First-principles data

Within HSEsol, BaCu$_{2}$O$_{2}$ (No. 141) is found to have a formation energy from the elements of -1.46 eV atom⁻¹.
ScBC (P63/mmc) was studied in r2SCAN, where its formation energy from the elements equals -0.65 eV atom⁻¹.
Within r2SCAN, Ti$_{2}$NbAl$_{5}$ (No. 123) is found to have a formation energy from the elements of -0.42 eV atom⁻¹.
Sr$_{2}$YFe$_{2}$AlO$_{7}$ (No. 46) was studied in r²SCAN+U, where its formation energy from the elements equals -2.81 eV atom⁻¹.
Within r²SCAN+rVV10, Mg$_{3}$SeS$_{2}$ (No. 164) is found to have a formation energy from the elements of -1.62 eV atom⁻¹.
Co$_{2}$Mn$_{3}$O$_{8}$ (No. 31) was studied in r²SCAN+U, where its formation energy from the elements equals -1.72 eV atom⁻¹.
Within r²SCAN+rVV10, ordered Mg$_{0.5}$Zn$_{0.5}$Se (No. 31) is found to have a formation energy from the elements of -1.13 eV atom⁻¹.
Tl$_{2}$Cu$_{2}$SnS$_{4}$ (No. 72) was studied in r²SCAN+rVV10, where its formation energy from the elements equals -0.41 eV atom⁻¹.
Within r²SCANh, In$_{2}$BAs$_{3}$O$_{12}$ (No. 176) is found to have a formation energy from the elements of -1.67 eV atom⁻¹.
Experiment gives KNbO3 (orthorhombic perovskite, Amm2) a formation enthalpy of -1336 kJ/mol (powder, 298 K, oxide melt solution calorimetry with thermochemical cycle). cubic perovskite potassium niobate was studied in B3LYP, where its formation energy from the elements equals -2.76 eV atom⁻¹.
NaZn$_{2}$GaSe$_{4}$ (No. 121) was studied in r2SCAN, where its formation energy from the elements equals -0.89 eV atom⁻¹.
Within r²SCAN+rVV10, SrLaCuGaO$_{5}$ (No. 9) is found to have a formation energy from the elements of -2.56 eV atom⁻¹.
Li$_{4}$CaGa$_{2}$ (No. 136) was studied in r2SCAN, where its formation energy from the elements equals -0.22 eV atom⁻¹.
Within r²SCAN+rVV10, CdGa$_{4}$Sb$_{4}$Se (No. 160) is found to have a formation energy from the elements of -0.30 eV atom⁻¹.
ordered Hf$_{0.5}$Zr$_{0.5}$W$_{2}$ (No. 216) was studied in r2SCAN, where its formation energy from the elements equals -0.15 eV atom⁻¹.
Sc$_{3}$Se$_{2}$S (No. 71) was studied in r2SCAN, where its formation energy from the elements equals -1.91 eV atom⁻¹.
Within r2SCAN, HfNiBi (Pmma) is found to have a formation energy from the elements of -0.39 eV atom⁻¹.
Within r2SCAN, filled skutterudite SrFe$_{4}$As$_{12}$ is found to have a formation energy from the elements of -0.26 eV atom⁻¹.
Within r2SCAN, Li$_{3}$Nb$_{6}$O$_{11}$ (No. 164) is found to have a formation energy from the elements of -2.51 eV atom⁻¹.
Within r²SCAN+rVV10, Cd$_{2}$ZnSe$_{3}$ (No. 36) is found to have a formation energy from the elements of -0.76 eV atom⁻¹.
KBa4Bi3O (I4/mcm) was studied in r2SCAN, where its formation energy from the elements equals -1.48 eV atom⁻¹.
Ti$_{2}$CdC MAX phase was studied in r2SCAN, where its formation energy from the elements equals -0.63 eV atom⁻¹.
NaCl-type scandium bismuthide was studied in r2SCAN, where its formation energy from the elements equals -0.84 eV atom⁻¹.
Within r2SCAN, Ni$_{2}$Ru (No. 71) is found to have a formation energy from the elements of 0.14 eV atom⁻¹.